We ran vdW-DF-cx on Bi2S [P-3m1] and found that its formation energy per atom is -0.25 eV atom⁻¹.
We ran WC on a sheet of WMoSe4 (+1% biaxial strain in its plane) and found that its electron affinity (EA) is 3.84 eV.
When W2SSe3 [C2/m] (+3% shear strain between [010] and [100]) is calculated with r2SCAN+D3(BJ) (remark: doubtful), the CBM effective mass is 0.51 m_0.
We ran PET-OMat-S (machine-learned potential) on GaNbO<sub>4</sub> [Cmmm, #65] and found that its cell volume per atom is 11.4 Å^3/atom. Experiment gives GaNbO4 (C2) a volume of 12.59 Å³/atom (diffraction).
We ran PET-OMat-S (machine-learned potential) on SnSi<sub>11</sub> [Cm, #8] (remark: without LO-TO splitting) and found that its highest-frequency Γ mode without LO–TO splitting is 499 1/cm.
When MgCoGeO<sub>4</sub> [Imma, #74] (+0.5% biaxial strain parallel to (010)) is calculated with HSE06, the theoretical smallest direct gap is 3.576 eV and the largest on-site spin moment is 2.502 μ_B.
We ran HSE06@PBE on IF<sub>3</sub> [Cmc2<sub>1</sub>, #36] (under +4.5% shear between [001] and [010]) and found that its theoretical electronic band gap is 3.20 eV.
When HfTaNbZrO<sub>8</sub> [Cmm2, #35] is calculated with PBE, the formation energy per atom is -2.97 eV atom⁻¹.
We ran PBE on CuCrS2 [R3m] and found that its cell volume per atom is 16.5 Å^3/atom. Experimentally, CuCrS2 (R3m) has a volume of 16.20 Å³/atom (4 K, diffraction).
When Rb2PdTe2 [Immm] (+3% biaxial strain in the (001) plane) is calculated with PET-OMat-S (machine-learned potential), the min. optical phonon freq. at Γ (imag. as negative) is 40.37 1/cm.
We ran r2SCAN on ZrTi<sub>3</sub>Si<sub>8</sub> [Amm2, #38] (under uniaxial strain of -0.75% in the [100] direction) (remark: doubtful: the average over energy may be far from the value at the Fermi level itself, and can even change the other way) and found that its electronic DOS in a window of about ±0.4 eV centered on the Fermi energy is 0.266 states/eV per atom.
When MnTi<sub>2</sub>SnO<sub>6</sub> [R3, #146] is calculated with PBEsol, the hole effective mass (harmonic mean over directions) is 2.240 m_0 and the largest on-site spin moment is 4.328 μ_B.
We ran PBE on a 2D sheet of WMo<sub>2</sub>S<sub>4</sub>TeSe (remark: doubtful) and found that its electron affinity (EA) is 3.56 eV.
We ran PBE+D3(BJ) on H<sub>4</sub>MgZnO<sub>4</sub> [C2/m, #12] and found that its low-frequency dielectric constant is 9.0.
We ran PBE on PtNi<sub>3</sub>Ge<sub>4</sub> [Pm, #6] and found that its electronic DOS in a window of about ±0.2 eV centered on the Fermi energy is 0.333 states/eV per atom.
We ran PBEsol on SnGe<sub>9</sub>Si<sub>2</sub> [P3m1, #156] (+2.4% biaxial strain parallel to (0001)) and found that its cell volume per atom is 24.2 Å^3/atom.